orthorhombic SrPbO3 (Pnma)
functional: r2SCANh
calculated energy band gap: 1.47 eV
measured: band gap = 1.76 eV (optical)

BaB$_{6}$ (Pm$\bar{3}$m), structure relaxed at the r²SCAN level
functional: HSE06 with spin-orbit coupling
calculated minimum direct band gap: 0.39 eV

γ-CsPbI3 (Pnma), on the r2SCAN+rVV10 structure
functional: LC-ωPBE
calculated energy band gap: 6.35 eV

monoclinic HfO2 (P21/c)
functional: optB88-vdW
formation energy from the elements: -3.80 eV atom⁻¹
measured: formation enthalpy = -1145 kJ/mol, or -3.955 eV/atom (298 K, Barin thermochemical tables)

EuCd2P2 (P-3m1)
functional: BEEF-vdW
formation energy from the elements: -0.61 eV atom⁻¹

rock-salt TiN (Fm-3m)
functional: DFT-PBE
v$_{L}$: 9.93 km/s
v$_{T}$: 5.91 km/s
Debye characteristic temperature: 915 K
measured: longitudinal speed of sound = 9.4 km/s (Brillouin scattering), transverse speed of sound = 5.72 km/s (Brillouin scattering), Debye temperature = 636 K (B1, calorimetric, computed per mole of metal atoms only, low-temperature specific heat)

BaNd$_{2}$Ti$_{3}$O$_{10}$ (P2$_{1}$/m)
functional: r2SCAN+D3
remark: it relaxed far from the starting structure
ε$_{∞}$: 4.91

Rh2VSn (I4/mmm)
functional: DFT-r2SCAN
atomic volume: 15.3 Å³/atom
measured: volume = 15.04 Å³/atom (diffraction)

Tl$_{2}$Hg$_{3}$S$_{4}$ (C2/c), structure relaxed with r2SCAN+rVV10
functional: G0W0 from HSE06
calculated energy band gap: 2.68 eV
measured: optical gap = 2.05 eV (at an unstated temperature)

body-centered cubic Ag$_{3}$PO$_{4}$
functional: DFT-HSE06
atomic volume: 14.0 Å³/atom
measured: volume = 13.68 Å³/atom (diffraction)

helvine (Be$_{3}$Mn$_{4}$Si$_{3}$O$_{12}$S)
functional: PBE+U
elastic modulus C$_{33}$: 160 GPa
elastic modulus C$_{44}$: 52.4 GPa
elastic modulus C$_{66}$: 52.4 GPa

La$_{2}$MgTiO$_{6}$ (P2$_{1}$/c), structure relaxed at the r²SCAN level
functional: PBEsol-1/2
calculated energy band gap: 4.85 eV